With MEAM (force field), we obtain for B1 aluminum nitride (+2% biaxial strain in the (111) plane) an atomic volume of 9 Å^3/atom. When unstrained AlN (P63mc) is measured, the volume is 10.43 Å³/atom (diffraction).
Calculations on Pt3NiGeSi3 (#6) with PET-OMat-S (machine-learned potential) yield a G_H of 59.15 GPa, a modulus of elasticity (Hill average) of 158.1 GPa, a Poisson's ratio (Voigt–Reuss–Hill average) of 0.336, a longitudinal sound speed in the polycrystalline material of 4.639 km s⁻¹, an aggregate shear-wave velocity V_S of 2.304 km s⁻¹ and a Debye temperature from elastic constants of 312.7 K.
Calculations on the Mn-Ru compound MnRu (#38) (on the lattice of MnNi) with r²SCAN yield a N(E) within ~0.4 eV of E_F of 0.899 states/eV per atom.
Calculations on Al4AsN3 (#215) with r²SCAN yield a formation enthalpy of -1.0 eV per atom.